First-principles data

Calculations on hexagonal BiHf3N2 in P63/mmc, no. 194 with DFT (r2SCAN) yield a V/N of 16 A^3/atom.
With DFT (r2SCAN), we obtain for tetragonal ordered TiCuGe0.5Si0.5 in P4/nmm, no. 129 a shear modulus μ of 88 GPa and an E-modulus of 222 GPa.
Calculations on orthorhombic Zn4BeO5 in Cmc21, no. 36 with hybrid DFT (HSE06) yield a heat of formation of -1.8 eV atom⁻¹.
With DFT (PBEsol), we obtain for the monoclinic LuZrCo2Si2(101) surface in P21/m, no. 11 (NM calculation) a surface energy of 1.8 J m⁻².
Calculations on monoclinic Ag2CdGeTeSe3 in Cm, no. 8 with r2SCAN+rVV10 yield a shear modulus μ of 13 GPa and an E-modulus of 36 GPa.
With hybrid DFT (HSE06), we obtain for cubic ordered Hf0.5Ti0.5F3 in Fm-3m, no. 225 a calculated band-gap energy of 2.5 eV.
Calculations on the monoclinic CoGeSb(021) surface in P21/c, no. 14 with DFT (r2SCAN) yield a work function Φ of 4.5 eV.
Calculations on the tetragonal Pd7GaAs2(103) surface in I4/mmm, no. 139 with DFT (r2SCAN) yield a surface energy of 1.1 J m⁻².
Measurements on SrTiO3 (Pm-3m) find a volume of 11.91 Å³/atom (diffraction). Calculations on tausonite (SrTiO3) with hybrid DFT (HSE06) yield a V/N of 12 A^3/atom.
With DFT (r2SCAN), we obtain for the tetragonal ThAu2Al2(112) surface in P4/nmm, no. 129 (remark: on (112), nearest to Au and Th) an energy barrier for NH3 dissociation from the molecularly adsorbed state (r²SCAN) of 0.96 eV, an energy of the NH3 dissociation transition state with the r2SCAN functional of -0.26 eV and a r2SCAN energy of NH3 fragments coadsorbed on neighboring sites of -0.91 eV.
Calculations on the triclinic CaYSi2Te6(100) surface in P-1, no. 2 with r2SCAN+rVV10 yield a surface energy of 0.3 J m⁻².
Calculations on hexagonal Mn6Sn2B in P-62m, no. 189 with DFT (r2SCAN) yield a magnetic moment of 2.2 Bohr magnetons per atom.
Calculations on the C_{i} defect in orthorhombic NiGe with r2SCAN-L (remark: in a cell of 16 atoms) yield a binding energy (BE) of one additional C atom of -3.01 eV and a V(host + one C atom) − V(host) of 11.1 Å³.
With the study of doping limits (r2SCAN, against HSE06's band edges), we obtain for CuBS2 in P21 a p-type pinning level E_pin − E_VBM of -0.81 eV and an n-type Fermi-level limit below EC of 1.97 eV.
With DFT (r2SCAN), we obtain for the monoclinic OsSi2(20-1) surface in C2/m, no. 12 a surface energy of 2.0 J m⁻².
With DFT (r2SCAN), we obtain for orthorhombic CsNaSiAs2 in Fddd, no. 70 a magnetic moment of 0.0 Bohr magnetons per atom.